| Compound | Space group | Case | Method | Result | experiment |
|---|---|---|---|---|---|
| corundum-type Ti2O3 | R-3c | - | DFT-PBE | volume 10.5 Å³ per atom | volume = 10.53 Å³/atom (diffraction) |
| hexagonal diamond Si | P63/mmc | +4.5% biaxial strain in the (0001) plane, other dimensions held | hybrid DFT (HSE06) | calculated band gap 1.00 eV | unstrained Si (4-layer polytype, P63/mmc): band gap = 1.2 eV (optical transmission) |